As measured, AlN (F-43m) has a highest zone-centre phonon of 646 cm⁻¹ (film, infrared spectroscopic ellipsometry). GGA-PBE predicts that wurtzite aluminum nitride (-0.5% isotropic strain within the (10-10) plane) (remark: without LO-TO splitting) has a highest Γ-point phonon frequency of 714 cm-1.
GGA-PBE predicts that CdZnTe<sub>2</sub> (P3m1) (remark: without LO-TO splitting) has a highest Γ-point phonon frequency of 165 cm-1.
PET-MAD-S 1.6 (machine-learned potential) gives Sn<sub>2</sub>ZnH<sub>6</sub> (I4/mmm) (remark: without LO-TO splitting) a highest Γ-point phonon frequency of 1544 cm-1.
GGA-PBEsol gives platinum ditelluride (PtTe<sub>2</sub>) (P-3m1) (remark: without LO-TO splitting) a highest Γ-point phonon frequency of 175 cm-1.
PET-OMAD-S (machine-learned potential) predicts that Hf<sub>2</sub>TaC<sub>3</sub> (P-3m1) (remark: without LO-TO splitting) has a highest Γ-point phonon frequency of 658 cm-1.
r²SCAN gives half-Heusler ScPtSb (remark: without LO-TO splitting) a highest Γ-point phonon frequency of 229 cm-1.
PET-OMAD-S (machine-learned potential) gives AuBiSe<sub>2</sub> (P3m1) (remark: without LO-TO splitting) a highest Γ-point phonon frequency of 163 cm-1.
PET-OMat-S (machine-learned potential) predicts that HfTi<sub>5</sub>N<sub>6</sub> (P2/m) (remark: without LO-TO splitting) has a highest Γ-point phonon frequency of 599 cm-1.
GGA-PBE gives thortveitite (Sc2Si2O7) (C2/m) (remark: without LO-TO splitting) a highest Γ-point phonon frequency of 1111 cm-1.
MACE-MPA-0+D3(BJ) (machine-learned potential) gives MgCd2Zn3O6 (Cm) (remark: without LO-TO splitting) a highest Γ-point phonon frequency of 535 cm-1.
SevenNet-l3i5 (machine-learned potential) gives a free-standing 2D crystal of stannous oxide (SnO) (remark: without LO-TO splitting) a highest Γ-point phonon frequency of 402 cm-1.
PET-OMAD-S (machine-learned potential) gives calcium digermanide (CaGe<sub>2</sub>) (P-3m1) (remark: without LO-TO splitting) a highest Γ-point phonon frequency of 231 cm-1.
Experimentally, unstrained BN (hexagonal, AA' stacking, P63/mmc) has a highest zone-centre phonon of 1366 cm⁻¹ (Raman spectroscopy). vdW-DF-cx gives h-BN (P63/mmc) (+1% uniaxial strain along [1-100]) (remark: without LO-TO splitting) a highest Γ-point phonon frequency of 1368 cm-1.
MACE-MPA-0 (machine-learned potential) gives CoNi<sub>3</sub>Cu<sub>2</sub>Sn<sub>2</sub> (Pm) (remark: without LO-TO splitting) a highest Γ-point phonon frequency of 221 cm-1.
In the lab, InN (F-43m) shows a highest zone-centre phonon of 457 cm⁻¹ (film, Raman scattering). GGA-PBE gives wurtzite InN (P63mc) (-3.6% biaxial strain in the (11-20) plane) (remark: without LO-TO splitting) a highest Γ-point phonon frequency of 561 cm-1.
LDA+SOC predicts that 2H-tungsten telluride (remark: without LO-TO splitting) has a highest Γ-point phonon frequency of 247 cm-1.